Calculated properties

## BeZn$_{2}$STe$_{2}$ (#186)
r²SCAN0 results
calculated lowest direct bandgap: 2.453 eV

## InGeAsS (P3m1)
r²SCAN+rVV10 results
calculated lowest direct bandgap: 0.895 eV

## ScZn3InO6 (R3m), at 8 GPa
evGW0@r²SCAN results
calculated lowest direct bandgap: 3.530 eV

## Ga$_{2}$Al$_{2}$N$_{3}$P (#8)
HSE results
calculated lowest direct bandgap: 0.637 eV

## Be$_{3}$MgS$_{3}$Se (#156)
B3LYP results
calculated lowest direct bandgap: 4.989 eV

## InTe (R3m)
HSE06+D3(BJ) results
calculated lowest direct bandgap: 0.990 eV
experiment: InTe (I4/mcm): band gap = 0.22 eV (polycrystal, optical absorption)

## MgHg$_{3}$ZnTe$_{5}$ (#160), at 3 GPa
HSE results
calculated lowest direct bandgap: 0.755 eV

## Ba$_{2}$ZrHfO$_{6}$ (#123)
evGW@r²SCAN results
calculated lowest direct bandgap: 5.441 eV

## HfSnPtSe6 (R3)
LDA results
calculated lowest direct bandgap: 0.992 eV

## BiNbO4 (Cmc21)
GGA-PBEsol results
calculated lowest direct bandgap: 2.766 eV
experiment: BiNbO4 (P-1): band gap = 3.36 eV (powder, diffuse reflectance)

## Se$_{4}$O$_{9}$ (#148), -2% biaxial strain in the (0001) plane
DD-PBE0 results
calculated lowest direct bandgap: 3.485 eV

## GaAl$_{2}$N$_{3}$ (#44), -1% biaxial strain in the (001) plane
DD-r²SCANH results
calculated lowest direct bandgap: 5.379 eV
experiment: GaAl2N3 (alloy, P63mc): band gap = 4.87 eV (film, optical transmittance and reflectance)

## CuCd$_{2}$GaSe$_{4}$ (#82)
DD-r²SCANH results
calculated lowest direct bandgap: 1.251 eV

## In3Ga4P6As (R3m), -1.5% biaxial strain in the (0001) plane
HSE results
calculated lowest direct bandgap: 1.609 eV
energy relative to the unstrained structure: 5.521 meV per atom
average in-plane stress (σ$_{xx}$ + σ$_{yy}$)/2 (tensile > 0): -2.621 GPa

## Na$_{2}$PtS$_{2}$ (#71)
GGA-PBEsol results
calculated lowest direct bandgap: 1.476 eV

## NaH$_{2}$SI (#51)
HSE results
calculated lowest direct bandgap: 4.812 eV